First-principles data

compound  symmetry  system  functional  remark  result  experimental value
CMgN₂  P6₃/mmc  -  GW (G0W0 from PBEsol)  -  calculated direct band gap 6.244 eV  -
InOSn₃  Pm-3m  -  HSE06  -  ΔE_f -0.1 eV per atom  -
CN₃V₂W₂  Cmmm  -  HSE06  -  DOS near E_F (about ±0.2 eV) 0.500 states/eV per atom  -
MgPt₆Ti  P4/mmm  -  HSE06  -  lowest optical phonon frequency at Γ (imaginary shown as negative) 89.25 cm⁻¹  -
RhRu  Pm-3m  -  TPSS  -  atomic volume 14 Å³/atom  -
S₂Se₄Ti₂Zr  C2  -  r2SCAN+rVV10  -  atomic volume 22 Å³/atom  -
O₅Sc₂Si  I4₁/amd  -  GW (G0W0 from PBEsol)  -  calculated direct band gap 5.375 eV  -
Al₂OY₆  Fm-3m  -  LAK  -  atomic volume 25 Å³/atom  -
Ni₄SnY  Cmmm  -  MACE-MPA-0 (machine-learned potential)  without LO-TO splitting  highest optical phonon frequency at Γ 295 cm⁻¹  -
B20 GeRu  -  under uniaxial strain of +1% in the [111] direction  LDA  doubtful: the gap is so narrow that the bands may be crossed or inverted  calculated energy gap 0.1 eV  unstrained GeRu (B20 cubic, P213): band gap = 0.15 eV (ceramic, electrical resistivity)
CoO₂Pt delafossite  -  sheared by +4.5% between the [1-100] and [11-20] axes  r²SCAN  -  calculated energy gap 0.0 eV  unstrained CoO2Pt (delafossite 3R, R-3m): band gap = 0 eV (metallic, no gap)
NaCu2AsTe4  I-42m  -  PBEsol  -  atomic volume 29 Å³/atom  -